Q: What does r2SCAN give for Be6SiC4 in P-4m2, No. 115?
A: The shear modulus is 233 GPa and the tensile modulus is 510 GPa.

Task: estimate the r2SCAN result for RuO3 in R-3c, No. 167.
Answer: calculated VBM–CBM gap 0.00 eV

Q: What does r2SCAN give for MgCN2 in R-3m, No. 166?
A: The shear modulus is 31 GPa and the tensile modulus is 85 GPa.

Measurements on P2O5 (Pnma) find a volume of 11.50 Å³/atom (233 K, diffraction).
Q: What does r2SCAN+rVV10 give for P2O5 in P21/m, No. 11?
A: The volume is 11.7 Å³/atom.

Q: What does PBEsol give for a ReTc3(211) slab in Pm-3n, No. 223?
A: The surface energy is 3.11 J m-2.

Task: estimate the r2SCAN result for a GaTi4SbO12(101) slab in P2/m, No. 10.
Answer: ionization potential (IP) 7.93 eV

Q: What does r2SCAN+rVV10 give for Ge2WO7 in P21, No. 4?
A: The magnetization M is 0.00 μ_B/atom.

Q: What does r2SCAN give for AlW3N5 in Pmn21, No. 31 (remark: with spin-orbit coupling)?
A: The formation energy with respect to competing phases is 41 meV per atom.

Q: What does r2SCAN give for half-Heusler MnPtSn in F-43m?
A: The absolute spin polarisation at the Fermi level is 26 %.

Q: What does PBEsol+DMFT at 600 K with a fixed double counting give for Co2Pd14S7 in Fmm2, No. 42 (double counting: fixed, bands: pbesol, kelvin: 600)?
A: The spectral weight on magnetic ions normalised to the total at the poorer edge of the DMFT energy gap, assigned 0 if there is no gap or a broad band sets it is 0.00 %.

Q: What does r2SCAN+rVV10 give for Cs3RbCaCr3I12 in R-3, No. 148?
A: The calculated VBM–CBM gap is 0.29 eV.

Q: What does PET-MAD, harmonic, on a structure that the potential relaxed and DFT didn't give for YNbCo in P4/nmm, No. 129?
A: The lowest Γ-point optical phonon frequency from a machine-learned potential (negative if imaginary) is 95 cm⁻¹, the ω_max(Γ) (MLIP, no LO-TO splitting) is 246 cm⁻¹, the minimum phonon frequency over cell-doubling q-points with a machine-learned interatomic potential (negative values denote imaginary frequencies) is -33 cm⁻¹, the frequency of the most unstable phonon mode with a machine-learned interatomic potential (negative, or 0 if all modes are stable) is -33 cm⁻¹ and the maximum phonon frequency (machine-learning potential) is 260 cm⁻¹.

Task: estimate the r2SCAN result for Ba2MgC6O6N6 in R-3.
Answer: magnetization M 0.00 μ_B/atom

Q: What does r2SCAN+U give for Mg6Mo2O9 in C2/m, No. 12?
A: The magnetization M is 0.00 μ_B/atom.

Q: What does r2SCAN give for CsNa2Sc2TiSe6 in P-3m1, No. 164?
A: The formation energy is -1.68 eV atom⁻¹.

Task: estimate the r2SCAN+U result for Zn7FeGaO10 in R3m, No. 160.
Answer: magnetization M 0.00 μ_B/atom

Q: What does r2SCAN give for the (105) surface of LaCo2B2 in I4/mmm (no spin)?
A: The surface energy is 1.94 J m-2.

Experiment gives ReSeS (alloy, P-1) an optical gap of 1.39 eV (exciton peak in optical absorption).
Task: estimate the HSE06 result for ReSeS in P-1, No. 2.
Answer: calculated VBM–CBM gap 1.79 eV

Q: What does r2SCAN give for Nb2N3 in P-4m2?
A: The formation energy is -1.11 eV atom⁻¹.

Task: estimate the r2SCAN+rVV10 result for Mo3As5 in C2/m, No. 12.
Answer: volume 17.1 Å³/atom

Task: estimate the r2SCAN+rVV10 result for FrAcPo2 in P63/mmc, No. 194.
Answer: bulk modulus B0 24 GPa

Q: What does r2SCAN give for YScO2(O2) in P-1, No. 2?
A: The formation energy is -3.16 eV atom⁻¹.

Experiment gives AgGaS2 (I-42d) a shear modulus of 19 GPa and a Young's modulus of 52 GPa.
Q: What does PBEsol give for AgGaS2 in R-3m, No. 166?
A: The shear modulus is 25 GPa and the tensile modulus is 70 GPa.

Task: estimate the r2SCAN+U result for Cu2SnO4 in P-1, No. 2.
Answer: magnetization M 0.00 μ_B/atom